## Pt5Ge in C2/m
r2SCAN results
calculated VBM–CBM gap: 0.00 eV

## MgBe2Se3 in Cmc21, temperature: 300
r2SCAN+rVV10 results
c-axis phonon thermal conductivity κph at room temperature (Boltzmann transport equation, r²SCAN meta-GGA): 20.04 W/mK

## CdMg3S4 in P-43m
HSEsol results
calculated VBM–CBM gap: 3.73 eV

## chalcopyrite AlCuS2 in I-42d
HSE06 results
volume per atom: 18.7 A^3/atom
measured: volume 18.38 Å³/atom (diffraction)

## RhNiTeO6 in P42nm, temperature: 300, mass of: Rh, mass: 45.0
Boltzmann equation in the hybrid HSE06, with Rh's mass set to 45 results
remark: without scattering by spins
b-axis lattice thermal conductivity κ_lat at room temperature with mass substitution on one element (HSE06, phonon BTE): 26.26 W/mK
lattice thermal conductivity along the c axis at room temperature (BTE, HSE06) with the atomic mass of one element altered: 32.39 W/mK

## Ca3YSe4 in Cmmm
r2SCAN+rVV10 results
reflectance difference between polarizations at 633 nm: 2 points

## Al2La2Ge3 in C2/m
r2SCAN results
net magnetic moment μ: 0.00 μB/atom

## Al5Sc3O12 in R-3
HSE06 results
calculated VBM–CBM gap: 6.37 eV

## Ga2SrAs2 in P2/m
MPB, on r2SCAN+rVV10 with the gap of HSE06 results
remark: the shortest wavelength that was tried
lower wavelength bound of a waveguide's anomalous-dispersion regime: 1585 nm

## V2TiO4 in Fd-3m, temperature: 300, mass of: Ti, mass: 178.5
Boltzmann equation in r2SCAN+U, with Ti's mass set to 178.5 results
remark: without scattering by spins
κph along b (300 K, Peierls–Boltzmann equation, r²SCAN+U, mass substitution on one element): 26.37 W/mK
c-axis lattice thermal conductivity at room temperature from the Boltzmann transport equation in r2SCAN+U with the atomic mass of one element modified: 26.37 W/mK

## WBa2O5 in Pnma
r2SCANh results
remark: without LO-TO splitting
ω_max(Γ): 860 cm⁻¹

## SnHgAs2 in I-42d
HSE06+D3 results
formation enthalpy: -0.03 eV atom⁻¹

## WMg3O6 in R-3
HSE06 results
calculated VBM–CBM gap: 4.83 eV

## Bi3AsTe3S3 in P1
rev-vdW-DF2 results
net magnetic moment μ: 0.00 μB/atom

## InGeSe3 in R-3, temperature: 600, bands: hse06, carriers: electrons, doping: 19
phonons at Γ and the response to a field (r2SCAN+rVV10) results
εs (AMSET input): 13.7
effective polar phonon energy: 23 meV

## Al3Y4Li in I4/mmm
r2SCAN results
ratio of the second-largest to the largest principal plasma energy: 0.72
total solar absorptance of a smooth, flat surface: 45 %
visible light transmission (VLT) at 10 nm film thickness: 22 %
plasmonic figure of merit −ε′/ε″ at 633 nm: 0.08
reflectance R at λ = 633 nm: 59 %
reflectance difference between polarizations at 633 nm: 9 points